Computed values

* cotunnite-type CaH2, Cu substituting for Ca, 1 out of 8: DFT (PBE) net spin magnetic moment per cell 0.907 μ_B, highest spin magnetic moment among all atomic sites 0.288 μ_B
* Ta3Cu(111) surface (space group Pm-3m, No. 221), 4.6 Å thick: DFT (PBEsol) specific surface energy 2.5 J m⁻²
* YSc3AlN5 (space group R3m, No. 160), neutral N vacancy defect (site 3 of 5), supercell size: 30 atoms, reference: pure elements: SevenNet-l3i5 (machine-learned potential) E_f 2.7 eV
* HfWO4 (space group F222, No. 22): DFT (PBE) electronic density of states near the Fermi level (within about 0.4 eV) 0.456 states/eV per atom
* corundum V2O3(0001) surface (space group R-3c, No. 167), 4.7 Å thick: HSE06 hybrid DFT net spin moment 0.8 Bohr magnetons per atom
* NbW2 (space group I4/mmm): DFT (PBE) cell length a 3.217 Å, unit-cell parameter c 9.688 Å, mass density 15.26 g/cm³, average nearest-neighbor distance 2.771 Å, minimum nearest-neighbour distance 2.753 Å
* Fe4Ni (space group I4/m), (110) surface, 4.4 Å film: DFT (PBEsol) specific surface energy 3.0 J m⁻²
* ordered InSb0.75As0.25 (space group P-43m, No. 215): DFT (PBE) (remark: doubtful) modulus of rigidity (Hill average) 16.40 GPa, Young's modulus (Voigt–Reuss–Hill average) 43.12 GPa, elastic constant C11 54.26 GPa, elastic constant C12 31.05 GPa, elastic constant C44 20.68 GPa, polycrystalline Poisson's ratio ν (Hill average) 0.315
* PtPdSi (space group I-4m2, No. 119), neutral Pd vacancy defect, 24-atom host supercell: WC electronic density of states near the Fermi level (within about 0.4 eV) 0.398 states/eV per atom
* Al2GaAs3 (space group P3m1), (11-20) surface, 8.0 Å film: DFT (PBE) VBM depth below vacuum 5.3 eV
* bcc Fe(001) surface, 8.4 Å thick: DFT (PBEsol) average nearest-neighbor distance 2.426 Å, slab thickness between the outermost nuclei 7.056 Å, minimum nearest-neighbour distance 2.422 Å
* LaZrBr2 (space group R3m, No. 160), nanosheet, layer number N = 1: PBE+D3(BJ) (remark: doubtful) work function Φ 4.2 eV
* MgZnO2 (space group Pmc21), (010) surface, 5.7 Å film: DFT-LDA (remark: doubtful: it includes the strain energy of another functional's geometry) specific surface energy 1.1 J m⁻²
* alpha-Cr2O3: r2SCAN meta-GGA highest spin magnetic moment among all atomic sites 2.795 μ_B; vs measured: ordered moment = 2.48 μB (for Cr, spherical neutron polarimetry)
* SnGeSeTe (space group Pm, No. 6), neutral Se vacancy defect (next to 3 Ge), supercell size: 32 atoms, reference: pure elements: DFT-LDA (remark: doubtful: it includes the strain energy of another functional's geometry) E_f 2.1 eV
* Al7AsSb6 (space group R3m, No. 160), neutral Al vacancy defect (site 3 of 7), supercell size: 42 atoms, reference: pure elements: DFT (PBEsol) (remark: doubtful: it relaxed to a cell whose proportions differ from the given one's by over 8%) E_f 2.7 eV
* stishovite (SiO2), (110) face, 11.9 Å thick: DFT (PBE) E_vac − E_CBM 4.0 eV; vs measured: SiO2 (amorphous): electron affinity = 0.9 eV (298 K)
* C49 TiSi2 (space group Cmcm), (001) surface, 8.8 Å film: PW91 electronic density of states near the Fermi level (within about 0.2 eV) 0.340 states/eV per atom
* LuY(10-10) surface (space group R-3m, No. 166), 5.0 Å thick: DFT (PBE) work function Φ 3.1 eV
* Ta2Mo2AsP3 (space group Cm, No. 8): PET-OMat-S (machine-learned potential) average volume per atom 16 Å3/atom
* ordered Ta0.5Nb0.5C (space group C2/m, No. 12), Mo substituting for Nb, Mo doping level: 12.5%: WC electronic density of states near the Fermi level (within about 0.4 eV) 0.336 states/eV per atom
* Si7C (space group P-43m): GFN1-xTB (tight binding) electronic density of states near the Fermi level (within about 0.4 eV) 0.214 states/eV per atom, mixing enthalpy (reference states: C and Si, both in space group Fd-3m) 172.7 meV atom⁻¹
* PtNiSi2(110) surface (space group Pmc2_1, No. 26), 8.8 Å thick: DFT (PBE) work function Φ 4.8 eV
* MnZnTe2 (space group P-3m1, No. 164): DFT (PBE) min. optical phonon freq. at Γ (imag. as negative) 64.15 cm^-1
* LiGaS2(110) surface (space group I-42d, No. 122), 4.0 Å thick: HSE06@PBE VBM depth below vacuum 7.1 eV
* HfZrGe2O8 (space group P422, No. 89): r²SCAN+rVV10 average volume per atom 10 Å3/atom
* Sn2GeSSe5 (space group Cm), sheet, 2 layers: r2SCAN meta-GGA calculated energy gap 0.7 eV
* PtCuAl(010) surface (space group Ima2, No. 46), 9.8 Å thick: DFT (PBE) electronic density of states near the Fermi level (within about 0.2 eV) 0.297 states/eV per atom
* CaF2, (111)-oriented film, thickness ≈ 9 Å, Br substituted for the outermost F: DFT-LDA calculated smallest direct gap 4.303 eV
* HfW (space group Cmmm), (100) surface, 6.7 Å film: r2SCAN meta-GGA work function Φ 3.6 eV
* ordered CdTe0.75Se0.25 (space group P-43m, No. 215): PET-OMAD-S (machine-learned potential) compression modulus 43 GPa
* Sc2InN3(001) surface (space group Immm, No. 71), 9.6 Å thick: DFT-LDA VBM depth below vacuum 4.2 eV